First-principles data

| Crystal | Space group | System | Method | Remark | Result | experiment |
|---|---|---|---|---|---|---|
| Cr6RuPd | Pm-3 | - | DFT (PBEsol) | - | near-Fermi-level density of states (DOS, window half-width ≈ 0.2 eV) 1.349 states/eV per atom | - |
| tetragonal Ta₂RhIrBa₂F₂ | No. 115 | - | PET-MAD-S 1.6 (machine-learned potential) | without LO-TO splitting | ω_max(Γ) 193 cm⁻¹ | - |
| tetragonal Mg₅La₂Si₃ | No. 99 | - | HSE06 hybrid DFT | doubtful: it includes the strain energy of another functional's geometry | formation energy from the elements -0.43 eV/atom | - |
| cubic TaZrK₂N₆ | No. 225 | - | HSE06 hybrid DFT | without LO-TO splitting | ω_max(Γ) 796 cm⁻¹ | - |
| cubic CdKF₃ | No. 221 | - | GW (G₀W₀@r2SCAN) | - | computed minimum direct band gap 8.258 eV; median photon energy hν for optical transitions 17.53 eV | - |
| HgCl2 | Pnma | - | HSE06+D3 | - | computed E_gap 4.34 eV | optical gap = 4.45 eV (300 K, optical absorption edge) |
| tetragonal Fe₂WCSn | No. 123 | -2% equibiaxial strain in (001) | DFT (PBEsol) | - | lattice parameter a 3.850 Å; unit-cell parameter c 4.133 Å; theoretical density 11.56 g cm⁻³; mean distance to the closest neighbouring atom 2.113 Å; minimum first-shell coordination distance d_min of C 1.925 Å; first-shell C bond distance (max.) 2.067 Å | - |
| orthorhombic InHgPdPt | No. 47 | - | optPBE-vdW | - | formation energy from the elements -0.21 eV/atom | - |
| orthorhombic HfSi | No. 65 | - | optB88-vdW | - | near-Fermi-level density of states (DOS, window half-width ≈ 0.2 eV) 0.458 states/eV per atom; mean magnitude of the group velocity on the Fermi surface 5.014 10⁵ m/s | - |
| tetragonal TaAg₂LiSe₄ | No. 82 | -3% uniaxial deformation along [100] | SCAN0 | - | computed E_gap 2.86 eV | - |
| tetragonal Cu₄Pd | No. 84 | -1.2% equibiaxial strain in (001) | r2SCAN meta-GGA | - | out-of-plane strain normal to (001) 1.845 % | - |
| orthorhombic PdLi₂Sr | No. 63 | - | MACE-MPA-0 (machine-learned potential) | - | formation energy from the elements -0.34 eV/atom | - |
| AlB2-type CrB₂ | No. 191 | +1% equibiaxial strain in (0001) | BLYP+SOC | - | near-Fermi-level density of states (DOS, window half-width ≈ 0.2 eV) 0.907 states/eV per atom; maximum spin magnetic moment on a single atom 0.604 Bohr magnetons; largest magnitude of the atomic orbital moment μL 0.021 Bohr magnetons | CrB2 (P6/mmm): ordered moment = 0.5 μB (for Cr, in a cycloidal order, by neutron scattering, on a very thin sample) |
| CdHg3S2Te2 | R3m | +2% uniaxial strain along [1-100] | MS-PBEl | - | computed E_gap 0.00 eV | - |
| tetragonal Pt₂BaAs | No. 122 | - | BEEF-vdW | doubtful: it includes the strain energy of another functional's geometry | formation energy from the elements -0.78 eV/atom | - |
| tetragonal ZrHf₄N₄ | No. 87 | - | PET-MAD-S 1.6 (machine-learned potential) | - | formation energy from the elements -1.77 eV/atom | - |
| BaFeIrO6 | P312 | at 1.5 GPa | HSE06 hybrid DFT | doubtful | total magnetic moment per atom 0.11 μB per atom | - |
| trigonal CoFe₂ | No. 164 | -1.2% equibiaxial strain in (0001) | HSE12s | - | computed E_gap 0.00 eV | - |
| L21 AlCo₂Mn | - | - | r2SCAN meta-GGA | - | lattice parameter a 5.662 Å; theoretical density 7.311 g cm⁻³; mean distance to the closest neighbouring atom 2.452 Å | a = 5.749 Å (Heusler) |
| hexagonal Ni₃IrSiGe | No. 187 | - | PET-OMat-S (machine-learned potential) | - | elastic stiffness constant C11 222.4 GPa; elastic stiffness constant C12 293.4 GPa; elastic stiffness constant C13 128.6 GPa; elastic stiffness constant C33 268.9 GPa; elastic stiffness constant C44 9.65 GPa | - |
| orthorhombic PdZr₂Si₂ | No. 71 | +1% uniaxial deformation along [010] | MS1 | - | near-Fermi-level density of states (DOS, window half-width ≈ 0.2 eV) 0.564 states/eV per atom; strain-induced change in total energy 1.059 meV per atom; uniaxial stress (+ tensile, − compressive) 2.066 GPa | - |
| CrO2Cl2 | P21 | at 1.5 GPa | HSE06+D3 | - | volume per atom 19.9 Å3/atom | - |
| monoclinic Tl₄C₂Te₅Se | No. 5 | - | r2SCAN meta-GGA | - | average distance from the Te site to its first coordination shell 2.076 Å | - |
| tetragonal ZrHfGeO₆ | No. 107 | - | MACE-MPA-0 (machine-learned potential) | - | lowest zone-center optical phonon frequency (negative if imaginary) -180.9 cm⁻¹ | - |